DFT results

When the gas-phase dissociative ionization e⁻ + RuMe(CO) → RuMe⁺ + CO + 2 e⁻ is calculated with ωB97M-V//ωB97X-D3(BJ) (remark: not checked against measurements; a ground state's spin is unsure), the thermochemical threshold E$_{th}$(0 K) is 9.35 eV. When the reaction SiH2CH3* → SiHCH3* + H* on Si-terminated NiSi2(111) is calculated with rev-vdW-DF2 (remark: this method missed its lab check), the activation barrier relative to the adsorbed reactant is 0.76 eV. When interstitial Ga inside the layer in free-standing monolayer GaTe is calculated with HSE06 (remark: such values missed their lab check), the (+1/-1) thermodynamic transition level above the valence band edge is 1.42 eV, the (+1/-1) thermodynamic transition level below the conduction band edge is 0.75 eV and the Fermi-level position of the +1/-1 charge-state transition, with the vacuum level as zero is -4.31 eV. We ran LAK on r2SCAN geometries on an In atom (neighbours O at 2.02, 2.07, 2.18 and 2.42 Å; nearest metal In at 3.15 Å; 2.07 Å from the defect) with the most spin in its sphere at an O vacancy (charge +1; the missing O was bonded to 4 In; nearest metals In at 1.9 Å, In at 2.1 Å, In at 2.3 Å, In at 2.8 Å and Zn at 3.8 Å) in amorphous In-Ga-Zn oxide (In:Ga:Zn = 3:1:1) (remark: not checked against measurements; a learned potential made the glass; the structure isn't a minimum in HSE06; the isotropic part lacks core polarization; this form is never the stable one in HSE06) and found that its isotropic ¹¹⁵In HFCC is 2052 MHz, its weakest principal hyperfine coupling to the indium-115 nucleus is 1974 MHz, its middle eigenvalue of the In-115 hyperfine matrix (ordered by magnitude) is 1978 MHz and its strongest principal hyperfine coupling to the indium-115 nucleus is 2205 MHz. When the clean RuAl(110) surface after uptake of 8.0 Br atoms/nm² (periodic surface cell, 1.00 nm² in area) is calculated with r2SCAN+rVV10 (remark: r2SCAN+rVV10's magnetism here may be an artefact), the mean QTAIM (Bader) atomic charge in the starting surface, surface Al subsequently bonded to 1 added Br is 1.72 e, the mean atoms-in-molecules (AIM) Bader charge after the modification for surface Al having 1 added Br in its coordination shell is 2.08 e, the average initial length of the Al–Ru back bonds left unbroken by the modification, for surface Al atoms that bond to 1 added Br is 2.574 angstrom and the average backbond length to Ru after the modification for surface Al bound to 1 of the added Br (intact backbonds only) is 2.552 angstrom. When Pd on the Al site in α-aluminum(III) oxide [R$\bar{3}$c] (charge state +1) is calculated with r2SCAN, the average Bader charge of 6 O atoms 2.0 Å from the defect center is -1.38 e, the Al Bader charge (one atom, 2.7 Å from the defect center) is 2.51 e, the average Bader charge of 3 Al atoms 2.8 Å from the defect center is 2.51 e, the average Bader charge of 3 O atoms 3.2 Å from the defect center is -1.67 e and the average Bader charge of 2 Al atoms 3.3 Å from the defect center is 2.51 e. When the reaction C5H13O2Si* + H2 → C5H14O2Si + H* at a full inhibitor layer of trimethoxy(propyl)silane (bound by Si(nPr)(OMe)3 → SiC5H13O2* + CH2O* + ½ H2; 2.0 per nm²) on bare tungsten(110) (1.48 nm² of surface per supercell) is calculated with RPBE//r2SCAN+rVV10 (remark: r2SCAN+rVV10 missed its lab check on layers' densities and losses; the reference surface relaxed to a lower form), the energy of the adsorbed products relative to the separated reactants is 0.33 eV, the reaction energy including product desorption, relative to the separated reactants is -0.95 eV and the desorption energy of the gaseous by-product is -1.28 eV. We ran optB88-vdW//rev-vdW-DF2 on beta-titanous chloride [P6$_{3}$/mcm] (remark: not checked against measurements; has imaginary modes; open d shells are described poorly without a U) and found that its E$_{f}$ is -1.88 eV/atom. In the lab, TiCl3 (R-3) shows a formation enthalpy of -711.3 kJ/mol (powder, 298.15 K, heats of solution in aqueous hydrofluoric acid).